{"formula": "BeAg2TiS4", "sg": "I-42m", "case": "-1% uniaxial strain along [100]", "xc": "r²SCAN", "wavenumber of the lowest-lying optical phonon at the Brillouin zone centre (negative if imaginary) [cm^-1]": 48.19}
{"formula": "Ni5GeAs", "sg": "P4/mmm", "xc": "GGA-PBEsol", "mean atomic volume [Å3/atom]": 11.8}
{"formula": "Ag₂BaF₈Ti", "sg": "P2/m, No. 10", "case": "pressure: 2 GPa", "xc": "r²SCAN", "computed smallest direct gap [eV]": 2.152}
{"formula": "AuClI₂Rb₄", "sg": "P2/m, No. 10", "xc": "mTASK", "computed smallest direct gap [eV]": 5.963}
{"formula": "Au₂Si₅Sr₂Zn", "sg": "Amm2, No. 38", "case": "-0.5% [100] uniaxial strain", "xc": "MACE-MPA-0 (machine-learned potential)", "remark": "without LO-TO splitting", "ω_max(Γ) [cm^-1]": 325}
{"formula": "PdF4", "sg": "Fdd2", "xc": "GGA-PBEsol", "mean atomic volume [Å3/atom]": 12.8, "expt.": "volume = 12.57 Å³/atom (diffraction)"}
{"formula": "Rb4RuO4", "sg": "C2/m", "case": "+3.38% shear strain between [100] and [010]", "xc": "vdW-DF-cx", "magnetization M [μB/atom]": 0.22}
{"formula": "AgLaOSe", "sg": "P4/nmm, No. 129", "case": "-2% [001] uniaxial strain", "xc": "GGA-PBEsol", "wavenumber of the lowest-lying optical phonon at the Brillouin zone centre (negative if imaginary) [cm^-1]": 50.21}
{"formula": "HgZn4S5", "sg": "I-4", "xc": "r²SCAN", "wavenumber of the lowest-lying optical phonon at the Brillouin zone centre (negative if imaginary) [cm^-1]": 55.35, "relative permittivity εr (electronic contribution, averaged over directions)": 5.964, "static refractive index n(0) averaged over directions": 2.442}
{"formula": "Pb2MgSnTe4", "sg": "R3m", "case": "+1% biaxial strain in the (11-20) plane", "xc": "CHGNet 0.3.0 (machine-learned potential)", "mean atomic volume [Å3/atom]": 33.0}
{"formula": "MgCd3O4", "sg": "P-43m", "xc": "PBEsol+D3", "formation enthalpy [eV/atom]": -1.49}
{"formula": "AlBInP₃", "sg": "P3m1, No. 156", "case": "lattice parameters set to InAlBAs₃ values", "xc": "HSE", "wavenumber of the lowest-lying optical phonon at the Brillouin zone centre (negative if imaginary) [cm^-1]": 78.38}
{"formula": "S₄TeZn₅", "sg": "I4̄, No. 82", "xc": "PET-OMat-S+D3(BJ) (machine-learned potential)", "elastic stiffness c44 [GPa]": 42.53, "ν_VRH": 0.306, "polycrystalline longitudinal elastic wave velocity vl [km s⁻¹]": 4.867, "isotropic aggregate VS [km s⁻¹]": 2.572, "ΘD (elastic) [K]": 310.4}
{"formula": "Ga2PAs", "sg": "P3m1", "case": "+1% biaxial strain in the (0001) plane, other dimensions held", "xc": "HSE", "computed smallest direct gap [eV]": 1.552, "expt.": "GaP0.5As0.5 (alloy, F-43m): smallest direct gap = 2.04 eV (polycrystal, 1e+17 carriers per cm³, 300 K, electroreflectance)"}
{"formula": "Nb₃Ta₄W", "sg": "P4/mmm, No. 123", "xc": "DFT-LDA", "density of states within about 0.2 eV of the Fermi energy [states/eV per atom]": 1.292}
{"formula": "SrMgGa4", "sg": "P-6m2", "xc": "PET-OMAD-S (machine-learned potential)", "remark": "without LO-TO splitting", "ω_max(Γ) [cm^-1]": 200}
{"formula": "Ba₂Br₆CsTl", "sg": "R3, No. 146", "xc": "PET-OMat-S (machine-learned potential)", "bulk elastic modulus [GPa]": 14}
{"formula": "AuCa₂Pt", "sg": "P4/mmm, No. 123", "xc": "SCAN", "mean atomic volume [Å3/atom]": 21.8}
{"formula": "F₂HNa₃", "sg": "P3̄m1, No. 164", "xc": "DFT-LDA", "remark": "doubtful", "hole eff. mass (directional harmonic avg.) [m₀]": 1.656}
{"formula": "Al₃In₂Sb₅", "sg": "R3m, No. 160", "xc": "HSE", "formation enthalpy [eV/atom]": -0.25}
{"formula": "BaBiO₆Pt", "sg": "P312, No. 149", "case": "-0.5% [112̄0] uniaxial strain", "xc": "GGA-PBEsol", "mean atomic volume [Å3/atom]": 16.2}
{"formula": "Au₅Mn", "sg": "Cmmm, No. 65", "xc": "HSE03", "mean atomic volume [Å3/atom]": 17.4}
{"formula": "Br₂CaHg", "sg": "R3̄m, No. 166", "xc": "r²SCAN", "remark": "doubtful", "CBM effective mass [m₀]": 0.70}
{"formula": "Br₂IIn", "sg": "C2/m, No. 12", "xc": "HISS", "computed smallest direct gap [eV]": 2.386}
{"formula": "BaCu₂MgSi₂", "sg": "P3̄m1, No. 164", "xc": "GGA-PBEsol", "formation enthalpy [eV/atom]": -0.30}
{"formula": "Na₂S₂Se₂SiZn", "sg": "Fmm2, No. 42", "xc": "r²SCAN", "mean atomic volume [Å3/atom]": 24.2}
{"formula": "γ-silicon nitride", "sg": "Fd3̄m, No. 227", "case": "under +3.6% shear between [001] and [110]", "xc": "r²SCAN", "mean distance to the closest neighbouring atom [Å]": 1.799, "shortest center-to-vertex distance in the N coordination polyhedron [Å]": 1.750, "longest N bond length in the first coordination shell [Å]": 1.881}
{"formula": "Ca₂Te₃Zn", "sg": "P6₃22, No. 182", "xc": "GGA-PBEsol", "mean atomic volume [Å3/atom]": 28.9}
{"formula": "AgAt₄In", "sg": "I4̄, No. 82", "case": "(001) in-plane biaxial strain of -0.8%", "xc": "HSE", "computed smallest direct gap [eV]": 2.120}
{"formula": "TiTaGe", "sg": "P4/nmm", "xc": "GGA-PBEsol", "formation enthalpy [eV/atom]": -0.49}
{"formula": "GaS₃ScTeZn", "sg": "P1, No. 1", "xc": "GGA-PBEsol", "remark": "doubtful", "hole eff. mass (directional harmonic avg.) [m₀]": 0.562}
{"formula": "AlScZr", "sg": "I4mm, No. 107", "xc": "AM05", "density of states within about 0.2 eV of the Fermi energy [states/eV per atom]": 0.802, "Fermi-surface average of vF [10⁵ m/s]": 3.177}